Computed values

Task: estimate the r2SCAN result for a neutral missing Co atom (site 3 of 4) in NiCo8Zr3 [#8] (36-atom cell).
Answer: mean outward NN displacement Δr around the defect -0.015 Å and maximum change in position of a host atom 0.095 Å

Q: What does PBEsol give for Cu5Au4Ni (110) [#123] (7.9 Å film)?
A: The density of electronic states g(E) within roughly 0.2 eV on either side of the Fermi level is 0.433 states/eV per atom.

Task: estimate the r2SCAN result for FeSrN2 (001) [#14] (12.3 Å film).
Answer: WF 2.48 eV

Q: What does r2SCAN give for InAu2BSe4 [#82]?
A: The formation enthalpy is -0.17 eV per atom.

Task: estimate the HSE06 result for a neutral missing Y atom in barium yttrium oxide [#63] (28-atom cell, from the pure elements) (remark: doubtful: it includes the strain energy of another functional's geometry).
Answer: formation energy 12.96 eV

Task: estimate the LDA result for a neutral Ti interstitial in Ti3NbO8 [#25] (24-atom cell, from the pure elements) (remark: doubtful: it includes the strain energy of another functional's geometry).
Answer: formation energy 0.97 eV

Q: What does OFR2 give for Sn2ZnY (100) [#129] (6.5 Å film)?
A: The WF is 4.12 eV.

Q: What does MS-PBEl give for Cd2Nb2Ta [#139]?
A: The density of electronic states g(E) within roughly 0.4 eV on either side of the Fermi level is 0.631 states/eV per atom.

Q: What does PBEsol give for the (100) surface of VW [Cmmm] (10.7 Å film)?
A: The net spin moment is 0.30 μB/atom.

Task: estimate the HSE06 result for a substitutional Cu impurity at the In site in corundum-type indium oxide [#167] (1 in 12).
Answer: unit cell dimension a 5.451 Å, unit-cell edge length c 14.46 Å, average distance from the impurity site to the 6 nearest atoms 2.046 Å and change in cell volume per atom -2.186 %

Task: estimate the r2SCAN result for Al4La3Ge2 [#12].
Answer: calculated energy band gap 0.00 eV

Q: What does r2SCAN give for a substitutional Sb impurity at the Cd site in ZnCdMg2Te4 [#121] (1 in 4) (remark: doubtful)?
A: The net magnetic moment of the simulation cell (spin only) is 0.500 Bohr magnetons and the largest local spin magnetic moment μ_spin is 0.212 Bohr magnetons.

Q: What does EAM (force field) give for Ag7Pt2 [#189]?
A: The elastic modulus C44 is 23.70 GPa, the frequency of the highest optical mode at Γ in the computed cell is 173.9 cm-1, the Poisson's ratio from the Hill-averaged bulk and shear moduli is 0.365, the isotropic aggregate V_P is 3.639 km/s, the polycrystalline shear wave velocity is 1.679 km/s and the elastic-constant Debye temperature T_D is 221.3 K.

Task: estimate the BEEF-vdW result for Ga2Cu12AuAg [#44] (remark: doubtful: it includes the strain energy of another functional's geometry).
Answer: mixing energy relative to AuCu6Ga and AgCu6Ga in the P-6m2 structure -0.029 meV per atom

Q: What does PBEsol give for a neutral Ta-on-Nb antisite in TiTaNb2Co8 [P-4m2] (24-atom cell, from the pure elements)?
A: The formation energy is -0.20 eV.

Task: estimate the r2SCAN result for a substitutional Na impurity at the Sr site in PdSrSb [#109] (1 in 10).
Answer: density of electronic states g(E) within roughly 0.4 eV on either side of the Fermi level 0.444 states/eV per atom

Q: What does GAM give for a neutral missing Sb atom (5-fold site) in CuAgBaSb2 [#129] (30-atom cell)?
A: The density of electronic states g(E) within roughly 0.4 eV on either side of the Fermi level is 0.365 states/eV per atom.

Q: What does PET-OMat-S+D3(BJ) (machine-learned potential) give for Te substituting for Br (4-fold site) in Cs2Li3Br5 [C2/m] (1 in 15)?
A: The substitution energy is 3.23 eV.

Task: estimate the HSE06 result for a substitutional Ga impurity at the Fe site in beta-lithium iron phosphate (1 in 4).
Answer: substitution energy 2.91 eV

Q: What does HSE06 give for a substitutional Te impurity at the As site (next to 4 Ga) in AlGa4P3As2 [#8] (1 in 6)?
A: The calculated widest gap in the density of states around E_F is 2.074 eV and the calculated electronic gap between occupied and empty levels is 0.000 eV.

Q: What does SevenNet-l3i5 (machine-learned potential) give for a neutral missing Sr atom in Co2SrN2 [#140] (30-atom cell, from the pure elements)?
A: The formation energy is 2.75 eV.

Task: estimate the B1WC result for a substitutional Mn impurity at the Sb site (site 1 of 3) in SbTe [#164] (1 in 18) (remark: doubtful: the moment doesn't fit the electron count, so bands are partly filled on this k-mesh).
Answer: calculated widest gap in the density of states around E_F 0.219 eV, calculated electronic gap between occupied and empty levels 0.000 eV, net magnetic moment of the simulation cell (spin only) 4.5 Bohr magnetons and largest local spin magnetic moment μ_spin 4.371 Bohr magnetons

Q: What does HSE06 give for a substitutional Na impurity at the Cd site in Cd2GeAs4 [#62] (1 in 8) (remark: doubtful: it includes the strain energy of another functional's geometry)?
A: The substitution energy is 0.22 eV.

Q: What does PBEsol give for Al2Ga4As3P3 [#5]?
A: The average nearest-neighbor distance around P (CN = 4) is 2.369 Å and the average nearest-neighbor distance around As (CN = 4) is 2.443 Å.

Q: What does HISS give for Cu3Au-type Pd3Mn (111) (4.4 Å film)?
A: The largest local spin magnetic moment μ_spin is 4.562 Bohr magnetons.

Task: estimate the LDA result for BaSr2Pd2 [Cmc21].
Answer: calculated energy band gap 0.00 eV

Q: What does PET-OMat-S (machine-learned potential) give for CrMn2Ni5 [I4/mmm]?
A: The formation enthalpy is -0.07 eV per atom.

Task: estimate the r2SCAN result for a neutral Bi vacancy (6-fold site) in Au2Bi3 [P63/mmc] (30-atom cell).
Answer: mean outward NN displacement Δr around the defect 0.135 Å and maximum change in position of a host atom 0.189 Å

Q: What does rev-vdW-DF2 give for Ca4Tl4S4Br3Cl [R3m]?
A: The m_e* is 1.24 m₀.

Experiment gives bulk CdBa2TeO6 (I4/m) a band gap of 3.3 eV (powder, diffuse reflectance).
Q: What does HISS+SOC give for double perovskite CdBa2TeO6 (110) (11.8 Å film)?
A: The calculated energy band gap is 3.41 eV.

Q: What does HSE06 give for Rb2AgCl7 [C2/m]?
A: The calculated min. direct gap is 1.877 eV.

Q: What does r2SCAN give for a neutral Al-on-As antisite in AlNb4C2As [#187] (32-atom cell)?
A: The mean outward NN displacement Δr around the defect is 0.054 Å and the maximum change in position of a host atom is 0.056 Å.